DFT results

DFT-PBE gives CuAg2TeS3Cl (Cm, No. 8) a cell volume per atom of 24 Å³/atom.
PET-OMat-S (machine-learned potential) predicts that Rb3AgAu2C6N6 (P-1) has a cell volume per atom of 28 Å³/atom.
DFT-PBEsol gives delafossite PdCoO2 (R-3m, No. 166) a cell volume per atom of 10 Å³/atom.
PET-MAD-S 1.6 (machine-learned potential) predicts that phase III disodium sulfate has a cell volume per atom of 12 Å³/atom. As measured, it has a volume of 12.57 Å³/atom (diffraction).
DFT-PBEsol gives YAl3P3N (Cm, No. 8) a cell volume per atom of 19 Å³/atom.
rigid-ion Morse (force field) gives magnesium monoxide (P4_2/mnm, No. 136) a cell volume per atom of 13 Å³/atom. When MgO (Fm-3m) is measured, the volume is 9.34 Å³/atom (296 K, diffraction).
PET-OMat-S+D3(BJ) (machine-learned potential) predicts that Cu2WS2Se2 (P2, No. 3) has a cell volume per atom of 22 Å³/atom.
PET-OMat-S (machine-learned potential) gives AlBNP (P3m1) a cell volume per atom of 12 Å³/atom.
DFT-PBE gives WMo (Ama2, No. 40) a cell volume per atom of 16 Å³/atom.
DFT-PBE predicts that SnPbS2 (P4/mmm) has a cell volume per atom of 26 Å³/atom.
DFT (r2SCAN) predicts that zinc-blende indium monophosphide has a cell volume per atom of 26 Å³/atom. In the lab, InP (F-43m) shows a volume of 25.27 Å³/atom (diffraction).
SevenNet-l3i5 (machine-learned potential) predicts that K6SO5 (P31m, No. 157) has a cell volume per atom of 21 Å³/atom.